DFT results

La2In2SeS5 [Cm], on the lattice of Y2In2SeS5
functional: HSE06+D3
calculated band gap: 1.70 eV

L12 Ni3Sn [Pm-3m], +2.4% uniaxial strain along [001]
functional: HSEsol
calculated band gap: 0.00 eV
experimental value: unstrained Ni3Sn (P63/mmc): band gap 0 eV (metallic, no gap)

trigonal Cr₆N [P3̄1m]
functional: TM
calculated band gap: 0.00 eV

hexagonal HfNi₆Zn [P6̄m2]
functional: HSE06 hybrid DFT
calculated band gap: 0.00 eV

rhombohedral Ba₄IrO₆ [R3̄c]
functional: GGA-PBEsol
calculated band gap: 0.00 eV

trigonal InGa₃NAs₃ [P3m1]
functional: GGA-PBEsol
calculated band gap: 0.00 eV

tetragonal IrNiP [P4/nmm]
functional: HSEsol
calculated band gap: 0.00 eV

orthorhombic FeRuZn₆ [Cmcm], shear strain of +2.25% between the [010] and [001] directions
functional: HSE06 hybrid DFT
calculated band gap: 0.00 eV

monoclinic manganese molybdate (MnMoO₄) [C2/c]
functional: HSE06 hybrid DFT
remark: not the ground state
calculated band gap: 2.04 eV

rhombohedral RuCoNi₂Si₈ [R3̄m]
functional: HSE06 hybrid DFT
calculated band gap: 0.00 eV

orthorhombic KLaHf₂O₆ [Amm2], relaxed from orthorhombic Amm2
functional: GGA-PBEsol
calculated band gap: 3.48 eV

tetragonal Ge₂Sn₂STe₃ [P4/mmm]
functional: SCAN
calculated band gap: 0.00 eV

cubic nickel(II) orthosilicate (Ni₂SiO₄) [Fd3̄m], uniaxially strained by -0.5% along [111]
functional: mBJ
calculated band gap: 4.39 eV

hexagonal Sc₃PtCu₂Al₃ [P6̄2m]
functional: HSE06 hybrid DFT
calculated band gap: 0.00 eV

triclinic C₃H₅N₉ [P1̄], pressurized to 3 GPa
functional: rVV10
calculated band gap: 2.84 eV

rhombohedral V₂Se₃SH₂ [R3m]
functional: HSE06+D3
calculated band gap: 1.57 eV

scheelite-type BaWO4 [I41/a]
functional: M05
calculated band gap: 7.57 eV

hexagonal yttria [P3̄m1]
functional: HSE06 hybrid DFT
calculated band gap: 5.77 eV
experimental value: Y2O3 (Ia-3): band gap 5.6 eV (approximate value)

cubic tricalcium tungstate (Ca₃WO₆) [Fm3̄m], pressurized to 3 GPa
functional: DFT-LDA
calculated band gap: 2.82 eV
experimental value: Ca3WO6 (P21/c) at ambient pressure: band gap 3.6 eV (powder, diffuse reflectance)

K4CuAgSbBi [Cm], +0.5% uniaxial strain along [001]
functional: ωB97X
calculated band gap: 5.27 eV

monoclinic ordered Hf₀.₂₅Ti₀.₇₅Se₂ [C2/m], pressurized to 1.5 GPa
functional: vdW-DF2
calculated band gap: 0.00 eV

orthorhombic Ba₃ZrTi₂O₉ [Amm2], pressurized to 12 GPa
functional: evGW0@r2SCAN
calculated band gap: 4.12 eV

trigonal ZrSeTe [P3m1], +2.4% biaxial (0001) strain at constant perpendicular cell length
functional: r2SCAN+rVV10
calculated band gap: 0.00 eV

C12H12N2Se2 [P-1]
functional: DSH
calculated band gap: 4.37 eV